Simulation summary

According to r2SCAN+rVV10, In₃SbSeS₂ (Pmm2, No. 25) has a ρ of 4.75 g/cm^3, an energy above the convex hull of competing phases of 106 meV atom⁻¹ and a cohesive energy E_c of 3.29 eV/atom.
At the DFT-PBE level, ZrNb3B5 (Cmcm) shows a mean atomic volume of 11 Å³ per atom.
At the DFT (r2SCAN) level, ordered Rb₀.₅K₀.₅Sn (Cc, No. 9) shows a ρ of 3.57 g/cm^3, an energy above the convex hull of competing phases of 8 meV atom⁻¹ and a cohesive energy E_c of 2.40 eV/atom.
According to r2SCAN+U, MgNiFeO₄ (Imma, No. 74) has a calculated bandgap energy of 0.0 eV.
According to r2SCAN+rVV10, Ta₃As₂O₁₀F (C2, No. 5) has a magnetization M of 0.0 Bohr magnetons per atom.
According to hybrid DFT (HSE06), Sr₂BN₂H (R3̄m, No. 166) has a calculated bandgap energy of 4.0 eV.
According to r2SCAN+U, CrBrCl (I4₁md, No. 109) has a mean atomic volume of 26 Å³ per atom.
At the r2SCAN+rVV10 level, RbYTe₄ (P4/nbm, No. 125) shows a mean atomic volume of 35 Å³ per atom.
According to hybrid DFT (HSE06), CuAsF₆ (R3̄m, No. 166) has a calculated E_g (direct) of 3.20 eV.
Experiment gives NaFeCl4 (P212121) a volume of 26.45 Å³/atom (diffraction). According to r2SCAN+rVV10, NaFeCl₄ (P2₁2₁2₁, No. 19) has a mean atomic volume of 25 Å³ per atom.
According to r2SCAN+rVV10, Mg₂PtO₄ (Imma, No. 74) has a calculated bandgap energy of 1.5 eV.
Measurements on Gd2O2Se (P-3m1) find a band gap of 3.6 eV (powder). According to hybrid DFT (HSE06), Gd₂O₂Se (P3̄m1, No. 164) has a calculated E_g (direct) of 3.33 eV and a ρ of 7.83 g/cm^3.